First-principles data

When F6 Mn1 Si1 (space group No. 148) is calculated with r²SCAN, the volume is 11.9 Å^3/atom.

We ran r²SCAN on B2 In1 O6 Pa1 (space group No. 148) and found that its volume is 14.8 Å^3/atom.

When Ag1 Sc1 Te2 (space group No. 164) is calculated with r2SCAN+rVV10, the volume is 26.0 Å^3/atom.

We ran r2SCAN+rVV10 on YBiCl6 (space group P-6) and found that its volume is 24.2 Å^3/atom.

We ran PBE on Se3 Te1 Tl8 (space group No. 81) and found that its volume is 34.7 Å^3/atom.

We ran r2SCAN+U+rVV10 on CuMoCl4 (space group P21/c) and found that its volume is 22.0 Å^3/atom.

We ran r2SCAN+rVV10 on ScInSe3 (space group R3m) and found that its volume is 26.4 Å^3/atom.

When Ag1 Fe1 O3 (space group No. 127) is calculated with r²SCAN, the volume is 10.3 Å^3/atom.

When Ag1 Bi2 Rh1 Sc2 (space group No. 115) is calculated with r2SCAN+rVV10, the volume is 22.8 Å^3/atom.

We ran PBE on double perovskite LiLa2NbO6 and found that its volume is 13.2 Å^3/atom.

When Ba1 O6 Sr1 Ti1 Zr1 (space group No. 216) is calculated with HSE06, the volume is 13.3 Å^3/atom.

When Al2 Br8 Hg5 (space group No. 2) is calculated with r2SCAN+D4, the volume is 32.6 Å^3/atom.

We ran PBE on Sc2 Sn1 (space group No. 62) and found that its volume is 23.1 Å^3/atom.

We ran r²SCAN on Ru2 Si2 Sr1 (space group No. 70) and found that its volume is 19.3 Å^3/atom.

When La1 Ni9 Y2 (space group No. 166) is calculated with r²SCAN, the volume is 14.4 Å^3/atom.

When B4 Li1 Mo1 (space group No. 191) is calculated with r²SCAN, the volume is 8.9 Å^3/atom.

When Ac2 Mn1 Ni1 O6 (space group No. 225) is calculated with PBE+U, the volume is 12.4 Å^3/atom.

When Pd2 S6 Te1 (space group No. 2) is calculated with HSE06+D3, the volume is 19.5 Å^3/atom.

We ran r²SCAN on Au1 Na1 O2 (space group No. 51) and found that its volume is 13.9 Å^3/atom.

We ran r²SCAN on CaIr2In9 (space group P6/mmm) and found that its volume is 24.1 Å^3/atom.

We ran r²SCAN on Be1 Fe1 Mn1 Si1 (space group No. 119) and found that its volume is 10.2 Å^3/atom.

When O1 Ti2 (space group No. 146) is calculated with r²SCAN, the volume is 12.1 Å^3/atom.

When Tl2CuF4 (space group P21/c) is calculated with r2SCAN+rVV10, the volume is 16.9 Å^3/atom.

As measured, PbHfO3 (Pbam) has a volume of 13.97 Å³/atom (diffraction). When PbHfO3 (space group Imma) is calculated with PBE, the volume is 14.3 Å^3/atom.

When F5 Fe1 K2 (C2/m) is measured, the volume is 15.10 Å³/atom (296 K, diffraction). When F5 Fe1 K2 (space group No. 123) is calculated with r2SCAN+U, the volume is 17.3 Å^3/atom.

When agmantinite (Ag2MnSnS4) is calculated with r²SCAN, the volume is 23.6 Å^3/atom.

We ran r2SCAN+rVV10 on Cl6 Mn1 Ni2 (space group No. 162) and found that its volume is 20.6 Å^3/atom.

We ran r2SCAN+rVV10 on NiPdTe2 (space group P-3m1) and found that its volume is 19.8 Å^3/atom.

When KY2InS4 (space group C2/m) is calculated with HSEsol, the volume is 25.0 Å^3/atom.

We ran r²SCAN on Ni5 Sb1 (space group No. 155) and found that its volume is 11.9 Å^3/atom.

We ran r²SCAN on Br1 F5 (space group No. 79) and found that its volume is 15.1 Å^3/atom.

When O5 Sr1 Yb4 (space group No. 166) is calculated with r²SCAN, the volume is 14.2 Å^3/atom.